Calculated properties

According to a Pourbaix diagram (r²SCAN, with tabulated energies of ions and oxides), Pt3Te2Se4 [C2/m] (pH: 1) has a driving force to decompose in water at pH 1 and 0.8 V of 0.37 eV per atom, a share of its atoms other than O and H that dissolve or leave as gas at pH 1 and 0.8 V of 67 % and a volume of the solids with oxygen that it turns into at pH 1 and 0.8 V, over its own of 0.0.